GGA-PBE run on Ga7N6As (space group R3m) finished: mass per unit volume = 5.844 g cm⁻³, average distance from each atom to its closest neighbor = 2.006 Å, length of lattice vector a = 3.285 Å, c = 59.03 Å, average distance from the N site to its 4 nearest neighbors = 1.993 Å
GGA-PBEsol run on InGaNSb (space group P3m1), -1% biaxial strain in the (0001) plane finished: strain perpendicular to the (0001) plane = 0.794 %
GGA-PBEsol run on TiPO4 (space group Cmcm), biaxial ε_∥ = -0.5%, (010) plane finished: length of lattice vector a = 5.454 Å, unit-cell edge length b = 8.069 Å, c = 5.792 Å, mass per unit volume = 3.722 g cm⁻³, average distance from each atom to its closest neighbor = 1.619 Å, distance from oxygen to the closest atom in its first coordination shell = 1.532 Å [lab value: TiPO4 (Cmcm): a = 5.298, b = 7.911, c = 6.347 Å (diffraction, on the paper's own axes)]
HSE06@PBE run on ZrHfO4 (space group P-4m2), biaxial ε_∥ = +1%, (001) plane finished: calculated minimum vertical band gap = 6.201 eV